Simulation summary

Crystal; Symmetry; Functional; Cell volume per atom [Å³ per atom]; measured
SnGe3; R3m; SevenNet-0 (machine-learned potential); 26.9; -
AgAu; P4/mmm; PBE+D3(BJ); 17.0; -
FePt4Ni3; P-4m2; EAM (force field); 12.7; -
PbBi; P21/m; PBEsol; 31.2; -
alpha-sodium disulfide; -; PBE; 22.9; NaS (R-3m): volume = 26.23 Å³/atom (diffraction)
3R-MoSSe; R3m; rev-vdW-DF2; 19.2; -
Hf2GeSiO8; I-4; MACE-MPA-0 (machine-learned potential); 10.3; -
ordered WSe1.5Te0.5; C2/m; PBE+D3(BJ); 21.1; -
ScBiSb2Te6; Pm; PET-OMAD-S+D3(BJ) (machine-learned potential); 29.5; -
ordered Mg0.75Zn0.25Cl2; P1; r2SCAN; 27.4; -
InGa3SeS3; P3m1; MACE-MPA-0+D3(BJ) (machine-learned potential); 24.0; -
chalcopyrite silver indium selenide; I-42d; LDA; 26.7; volume = 27.00 Å³/atom (diffraction)
Li2PtSb; F-43m; PBE; 16.1; -
SiGe2; C2221; MACE-MPA-0 (machine-learned potential); 20.5; -
D03 TaW3; -; EAM (force field); 16.3; -
NiAl5; P2/m; r2SCAN; 14.5; -
Li2ZnCdP2; P-4m2; PBE; 17.5; -
VNbN2; P3m1; PBE; 11.9; -
AlScO3; P3m1; MACE-MPA-0+D3(BJ) (machine-learned potential); 11.2; AlScO3 (Pnma): volume = 9.30 Å³/atom (283 K, diffraction)
Cd6Se5S; P31m; PET-OMAD-S (machine-learned potential); 27.6; -
WRuO4; Cmmm; PBEsol; 10.7; -
ordered Al0.25In0.75Se; P1; rVV10; 27.4; -
HfTiW2O8; P1; PET-OMat-S (machine-learned potential); 11.3; -
TiTaSi4; C2/m; PET-OMAD-S (machine-learned potential); 14.2; -